Q: What does LDA give for a 2D sheet of Ge₄TeSe₃?
A: The theoretical energy band gap is 0.79 eV.

Q: What does PBEsol+D3(BJ) give for α-tin monoxide (P4/nmm)?
A: The mean density of states in a window of roughly ±0.2 eV centred on EF is 0.088 states/eV per atom.

Task: estimate the LDA result for Ba₃Sr₃PbSnO₂ (P4̄m2).
Answer: density ρ 6.047 g/cc, ⟨dNN⟩ 2.790 Å, lattice parameter along the a axis 5.225 Å, cell length c 10.39 Å, Sr–neighbour distance averaged over the 2 closest atoms 2.566 Å and Ba–neighbour distance averaged over the 2 closest atoms 2.651 Å

Task: estimate the PET-OMAD-S (machine-learned potential) result for a (100) slab of Ca₃Hg₂ (P4/mbm) (12.6 Å film).
Answer: E_surf 0.65 J/m^2

Task: estimate the PBE+D3(BJ) result for Sb2S3 (C2/m).
Answer: atomic volume 23.6 Å^3/atom
In the lab, Sb2S3 (Pnma) shows a volume of 24.41 Å³/atom (diffraction).

Q: What does GGA-PBEsol give for neutral Mo on the Ru site (MoRu) (site 2 of 2) in WMoRu₆ (P6̄m2) (24-atom cell, from the pure elements)?
A: The formation energy is 0.47 eV.

Q: What does GGA-PBE give for Bi₂Sb₂S₃Se₃ (P1)?
A: The theoretical energy band gap is 0.32 eV.

Q: What does GGA-PBE give for a (112̄0) slab of Hf₂N₂S (P6₃/mmc) (3.6 Å film)?
A: The theoretical minimum direct energy gap is 1.349 eV.

Q: What does GGA-PBEsol give for a (100) slab of Bi₂OSe₂ (P4/nmm) (6.1 Å film)?
A: The E_surf is 0.63 J/m^2.

Q: What does PET-OMAD-S (machine-learned potential) give for TiNbCu₄ (Amm2)?
A: The atomic volume is 13.2 Å^3/atom.

Task: estimate the SevenNet-l3i5 (machine-learned potential) result for the (100) surface of NbWSi4 (C2/m) (8.0 Å film).
Answer: E_surf 1.59 J/m^2

Task: estimate the GGA-PBEsol result for Ga₄AlAs₅ (Cm) (remark: doubtful: it relaxed to a cell whose proportions differ from the given one's by over 8%).
Answer: elastic stiffness constant C13 35.97 GPa, elastic stiffness constant C33 141.5 GPa, elastic stiffness constant C44 36.56 GPa, polycrystalline Poisson's ratio ν (Hill average) 0.257, calculated Vickers hardness (empirical relation) 6.240 GPa and aggregate compressional wave velocity VP 5.073 km s⁻¹

Q: What does GGA-PBEsol give for a Sb dopant on a S site (SbS) (site 2 of 2) in Zn₃STe₂ (P3m1) (16.7% Sb)?
A: The lattice parameter along the a axis is 4.124 Å, the cell length c is 20.56 Å, the average bond length at the dopant site (4 nearest neighbors) is 2.572 Å and the ΔV/V (per-atom volumes) is 1.526 %.

Task: estimate the EAM (force field) result for NiCuAl (F4̄3m).
Answer: atomic volume 15.6 Å^3/atom

Task: estimate the PBE+D3 result for an In dopant on a Pb site (InPb) in Li₄Au₂GaPb (R3m) (1 in 4).
Answer: mean density of states in a window of roughly ±0.4 eV centred on EF 0.276 states/eV per atom

Q: What does GGA-PBE give for zirconium titanate (Pmma)?
A: The atomic volume is 13.2 Å^3/atom.

Q: What does r²SCAN give for Ga substituting for Si (site 2 of 4) in Si (C2/m) (6.25% Ga)?
A: The lattice parameter along the a axis is 14.01 Å, the unit-cell parameter b is 3.812 Å, the cell length c is 6.364 Å, the average bond length at the dopant site (4 nearest neighbors) is 2.436 Å and the ΔV/V (per-atom volumes) is 0.934 %.

Q: What does PET-OMat-S (machine-learned potential) give for Cs4PBr (R-3m)?
A: The G_Hill is 3.51 GPa, the Young's modulus E in the Hill approximation is 9.09 GPa, the elastic stiffness constant C11 is 12.73 GPa, the elastic stiffness constant C12 is 5.86 GPa, the elastic stiffness constant C13 is 4.81 GPa and the elastic stiffness constant C33 is 10.52 GPa.

Q: What does PBE+D3(BJ) give for HfTaSe₄ (C2/m)?
A: The mean interlayer distance is 6.094 Å.

Q: What does PET-MAD-S 1.6 (machine-learned potential) give for ZrTa5Au2 (P-4m2)?
A: The incompressibility is 156 GPa.

Task: estimate the GGA-PBEsol result for a thin (112̄0)-oriented layer of yttrium diboride (about 10 Å thick, with Zr for the outermost Y).
Answer: mean density of states in a window of roughly ±0.2 eV centred on EF 0.598 states/eV per atom

Task: estimate the r²SCAN result for CuAu-type NaBi.
Answer: E_form -0.38 eV per atom
In experiments on it, the formation enthalpy is -15.6 kcal/mol (298 K).

Task: estimate the PET-OMat-S (machine-learned potential) result for a neutral As-site vacancy (VAs) (site 2 of 4) in GaAl₇As₄Sb₄ (P1) (32-atom cell, from the pure elements).
Answer: formation energy 3.14 eV

Task: estimate the r²SCAN+rVV10 result for cobalt blue (CoAl₂O₄).
Answer: maximum atom-resolved spin moment 2.430 μ_B
In experiments on it, the ordered moment is 2.4 μB (spinel, powder, for Co, 1.6 K, zero-field 59Co NMR with measured hyperfine coupling).

Q: What does rev-vdW-DF2 give for a sheet of ScGe2SbS5 (P3m1) (1 layer)?
A: The electron effective mass m* is 1.11 m₀.

Task: estimate the GGA-PBE result for a neutral Mo-on-Cu antisite in WMoCuAl5 (P4/mmm) (32-atom cell).
Answer: average outward breathing displacement of the defect's nearest neighbours 0.025 Å and max. displacement of host atoms 0.053 Å

Task: estimate the RPBE result for the (110) surface of SrAg2 (Imma) (10.3 Å film).
Answer: mean density of states in a window of roughly ±0.2 eV centred on EF 0.462 states/eV per atom

Task: estimate the vdW-DF-C09 result for a (010) slab of TaTiO₄ (Cmmm) (3.4 Å film).
Answer: total magnetic moment per atom 0.17 μB/atom

Task: estimate the HSE06@PBE result for the (110) surface of CsTlClI (P4mm) (17.1 Å film).
Answer: ionisation energy 5.27 eV

Q: What does GGA-PBE give for a 2D sheet of AsSbBr₃I₃?
A: The theoretical energy band gap is 2.56 eV.

Task: estimate the r²SCAN result for a neutral O vacancy (site 9 of 9) in La5YO9 (Cm) (30-atom cell, from the pure elements) (remark: doubtful: it includes the strain energy of another functional's geometry).
Answer: formation energy 6.88 eV

Q: What does GGA-PBE give for a (001) slab of Nb₅CN₄ (I4/m) (8.8 Å film)?
A: The theoretical energy band gap is 0.00 eV.